Zr2Sb (space group No. 139) by optPBE-vdW → density of states within about 0.4 eV of the Fermi level 0.728 states/eV per atom
Mg2Zn3Se4Te (space group No. 160) by SevenNet-l3i5 (machine-learned potential) → energy of formation -0.82 eV/atom
B19 VPt by MEAM (force field) → volume 14.0 Å³/atom; vs observed: VPt (P4/mmm): volume 14.08 Å³/atom (diffraction)
BaSr2CaSe4 (space group No. 10) by AM05 → volume 30.6 Å³/atom
MgCd2Hg2Te5 (space group No. 160), (0001) biaxial strain, ε = +2% by DFT-PBEsol (remark: without LO-TO splitting) → top optical phonon 249 cm-1
MgNiCuZn (space group No. 216), at p = 10 GPa by DFT-HSE06 → lowest optical phonon at the zone centre (negative if imaginary) 159.7 cm⁻¹
MgAg2SnSe4 (space group P-42m) by DFT-r2SCAN → lattice constant a 5.933 Å, lattice constant c 6.224 Å, density 5.113 g/cm³, mean distance to the nearest neighbour 2.589 Å, shortest distance from Ag to its first shell of neighbours 2.647 Å, longest distance from Ag to its first shell of neighbours 2.647 Å
Mg2Ta2O7 (space group No. 12) by HSE03+SOC → calculated band gap 5.38 eV
ZrTi (space group P4/mmm) by DFT-r2SCAN → density of states within about 0.4 eV of the Fermi level 1.529 states/eV per atom, energy of mixing from Zr and Ti in the Fm-3m structure 40.69 meV/atom
Zn6S3Se2Te (space group P-4m2) by DFT-PBEsol → bulk modulus 68 GPa
TaNbPt2Au8 (space group No. 12), same cell size and shape as TaNbPt2Pd8 by PET-OMat-S (machine-learned potential) → lowest optical phonon at the zone centre (negative if imaginary) 69.28 cm⁻¹
BeHgS2 (space group R3m) by DFT-r2SCAN (remark: without LO-TO splitting) → top optical phonon 593 cm-1
Ga2Al3Sb5 (space group I-4m2) by PET-MAD-S 1.6 (machine-learned potential) (remark: without LO-TO splitting) → top optical phonon 331 cm-1
LiSi2P3 (space group Imm2) by DFT-PBEsol → bulk modulus 67 GPa
Hg3Zn5S5Se3 (space group P3m1), -1.2% biaxial strain in the (0001) plane by DFT-r2SCAN (remark: without LO-TO splitting) → top optical phonon 334 cm-1
Hf3NbCN3 (space group Pmmm) by HSEsol → density of states within about 0.2 eV of the Fermi level 0.238 states/eV per atom
Sn3GeO8 (space group R-3) by DFT-r2SCAN (remark: without LO-TO splitting) → top optical phonon 691 cm-1
rock salt titanium mononitride (space group No. 225), (111) biaxial strain, ε = -2.4% by DFT-r2SCAN → volume 9.2 Å³/atom; vs observed: unstrained TiN (Fm-3m): volume 9.49 Å³/atom (diffraction)
Ta2V3 (space group Fmmm), at 12 GPa by SevenNet-0 (machine-learned potential) (remark: without LO-TO splitting) → top optical phonon 306 cm-1
ordered CaSe0.8Te0.2 (space group No. 71) by DFT-r2SCAN → static permittivity 11.6
famatinite Cu3SbS4 (space group No. 121), (100) biaxial strain, ε = +2.4% by DFT-PBEsol → lowest optical phonon at the zone centre (negative if imaginary) 76.09 cm⁻¹
tricesium hexafluoroscandate (space group No. 87) by PET-MAD-S 1.6 (machine-learned potential) → elastic constant C44 1.51 GPa, highest zone-centre vibration of the computed cell 492.5 cm⁻¹, Poisson's ratio (Hill average) 0.404
SrPd2SiAs (space group No. 107) by DFT-r2SCAN → energy of formation -0.85 eV/atom
AuGaTe2 (space group No. 1) by PET-OMat-S+D3(BJ) (machine-learned potential) → volume 28.1 Å³/atom